At the HSE06 level, silver indium tungstate (AgInW2O8) in #13 shows a calculated direct band gap of 3.94 eV and a crystallographic density Dx of 7.78 g cm⁻³. As measured, AgInW2O8 (P2/c) has a band gap of 3.12 eV (nanostructure, UV-vis diffuse reflectance).